{"formula": "LuGa2AlO6", "sg": "R3", "xc": "PBEsol", "m_e* [m0]": 0.30}
{"formula": "Sr2RuNbO6", "sg": "I4/m", "case": "+1.5% biaxial strain in the (001) plane, other dimensions held", "xc": "r²SCAN", "DOS near E_F (about ±0.2 eV) [states/eV per atom]": 0.300, "spin polarization near E_F [%]": -99.88, "highest spin moment of any atom [μ_B]": 0.627}
{"formula": "O′3-Na3SbNi2O6", "xc": "PBE+U", "a-axis lattice constant [Å]": 5.368, "unit cell dimension b [Å]": 9.293, "unit cell dimension c [Å]": 5.691, "∠(a, c) of the conventional cell [deg]": 108.3}
{"formula": "Li2O", "sg": "Fm-3m", "case": "+2.4% biaxial strain in the (110) plane", "xc": "r²SCAN", "remark": "doubtful; without LO-TO splitting", "maximum zone-center phonon frequency (no LO-TO splitting) [cm⁻¹]": 609, "experiment": "unstrained Li2O (antifluorite, Fm-3m): highest zone-centre phonon = 520 cm⁻¹ (powder, Raman spectroscopy)"}